Simulation summary

Compound & Space group & Case & Theory & Result & expt. \\
\hline
β-cobalt & - & tetrahedral spin order & GGA-PBEsol & mean density of states in a window of roughly ±0.4 eV centred on E$_{F}$ 2.370 states/eV per atom; largest single-site spin moment (m$_{max}$) 0.020 μB & Co (cubic close-packed (fcc), nanocrystalline, Fm-3m): ordered moment 1.8 μB (film, 21.6 nm, for Co, 300 K, SQUID magnetometry) \\
cubic perovskite BaNpO$_{3}$ & - & - & PBEsol+SOC & magnetic moment 0.53 μ_B/atom & - \\
TaW$_{3}$S$_{4}$Te$_{4}$ & Pm, no. 6 & - & SOGGA & mean density of states in a window of roughly ±0.4 eV centred on E$_{F}$ 0.294 states/eV per atom & - \\
Ag$_{3}$AsSe$_{4}$ & P$\bar{4}$3m, no. 215 & - & SG4 & bulk elastic modulus 57 GPa & - \\
GeGa$_{2}$S$_{4}$ & I$\bar{4}$m2, no. 119 & - & GGA-PBEsol & mean density of states in a window of roughly ±0.2 eV centred on E$_{F}$ 0.228 states/eV per atom & - \\
Ta$_{4}$Pd$_{3}$Au & Pm, no. 6 & +1% equibiaxial strain in (100), other strain components zero & HSE & theoretical bandgap energy 0.00 eV & - \\
Nb2PtPd3 & Pmm2 & +1.5% biaxial strain in the (100) plane & HSE & theoretical bandgap energy 0.00 eV & - \\
CuNbO3 & P21/c & -2% biaxial strain in the (001) plane & r²SCAN & median energy of optical transitions 3.875 eV; energy difference ΔE with respect to the unstrained lattice 7.534 meV atom⁻¹; mean in-plane stress σ$_{∥}$ (positive = tensile) -5.317 GPa & - \\
CaMnAu$_{2}$ & Fm$\bar{3}$m, no. 225 & - & GGA-PBEsol & mean density of states in a window of roughly ±0.2 eV centred on E$_{F}$ 0.568 states/eV per atom; mean carrier speed at the Fermi energy 6.559 10⁵ m/s; spin polarization near the Fermi level -37.05 %; largest single-site spin moment (m$_{max}$) 4.037 μB & - \\
PbZn2O3 & Immm & - & HSE & theoretical smallest direct gap 2.898 eV; Hill-averaged shear modulus G$_{H}$ 49.92 GPa; Hill Young's modulus E$_{H}$ 133.3 GPa; Poisson's ratio (Voigt–Reuss–Hill average) 0.336; polycrystalline longitudinal sound velocity 4.886 km s⁻¹; v$_{t}$ (polycrystal) 2.430 km s⁻¹ & - \\
Sn$_{3}$S$_{2}$SeTe$_{3}$ & R3, no. 146 & - & BEEF-vdW & atomic volume 30.9 A^3/atom & - \\
ZrVSe$_{4}$ & P2/m, no. 10 & - & r2SCAN+rVV10 & atomic volume 23.0 A^3/atom & - \\
Cr$_{4}$Fe$_{3}$Ni & P$\bar{4}$m2, no. 115 & - & GGA-PBEsol & magnetic moment 0.13 μ_B/atom & - \\
ZrRhAl$_{5}$ & P4/mmm, no. 123 & -0.8% biaxial strain parallel to (100) & HSE & mean density of states in a window of roughly ±0.2 eV centred on E$_{F}$ 0.232 states/eV per atom & - \\
HgMg4SeTe4 & Cm & at 4.5 GPa & HSE & length of lattice vector a 22.77 Å; unit cell dimension b 4.394 Å; c lattice constant 6.118 Å; density ρ 4.998 g/cm3; mean nearest-neighbour (NN) spacing 2.629 Å; ⟨d$_{NN}$⟩ (Mg site, 4-fold coordination) 2.659 Å & - \\
antimony selenoiodide (SbSeI) & P6$_{3}$mc, no. 186 & - & DSH & theoretical bandgap energy 1.80 eV & SbSeI (SbSI type, Pnma): band gap 1.61 eV \\